DFT results

According to DFT-PBEsol, CuGa₂SiN₄ (#187) ((0001) in-plane biaxial strain of +0.75%) has an ε_⊥ (normal to the (0001) plane) of -0.540 %.

According to DFT (LDA), BaCuF₄ (#36) (under uniaxial strain of -2% in the [001] direction) (remark: doubtful) has a volume of 13.1 A^3/atom. In experiments on unstrained BaCuF4 (Cmc21), the volume is 14.46 Å³/atom (diffraction).

At the DFT-PBE level, MoSiC2 (P-4m2) shows a lowest zone-center optical phonon frequency (negative if imaginary) of 197.7 1/cm.

At the PBEsol+D3(BJ) level, anatase (TiO₂) (+2% (001) biaxial strain, out-of-plane dimension fixed) shows a static ε_r of 92.4. In experiments on unstrained TiO2 (anatase, I41/amd), the static permittivity is 31 (average over directions).

At the r2SCAN+D3(BJ) level, GaCu₂InO₄ (#164) shows a lowest zone-center optical phonon frequency (negative if imaginary) of 43.07 1/cm.

At the DFT-PBEsol level, a sheet of Cu₂WS₄ shows a theoretical band-gap energy of 1.60 eV.

According to DFT-PBEsol, CuCd (#221) (remark: without LO-TO splitting) has a highest phonon wavenumber at q = 0 (without LO–TO splitting) of 168 1/cm.

At the PBEsol+D3(BJ) level, In₃GaP₄ (#160) ((0001) in-plane biaxial strain of -0.8%) shows a reciprocal of the direction-averaged inverse hole effective mass of 0.166 m_0, an energy difference ΔE with respect to the unstrained lattice of 1.395 meV per atom and a mean in-plane stress σ_∥ (positive = tensile) of -1.208 GPa.

At the PET-MAD-S 1.6 (machine-learned potential) level, Ga₄ScAlN₆ (#8) (under uniaxial strain of -3.6% in the [001] direction) shows an energy difference ΔE with respect to the unstrained lattice of 10.71 meV per atom and a stress along the uniaxial loading direction (positive for tension) of -7.928 GPa.

According to PBE+D3, Mg₃B₂Se₆ (#58) has an electron effective mass m* of 0.63 m_0.

According to DFT-PBE, FePd3 (Pm-3m) (on the lattice of FeCo3) (remark: without LO-TO splitting) has a highest phonon wavenumber at q = 0 (without LO–TO splitting) of 374 1/cm.

According to PET-OMat-S (machine-learned potential), Ta2TiVC4 (Pmmm) (+0.8% biaxial strain in the (010) plane) has an energy difference ΔE with respect to the unstrained lattice of 2.737 meV per atom and a mean in-plane stress σ_∥ (positive = tensile) of 5.098 GPa.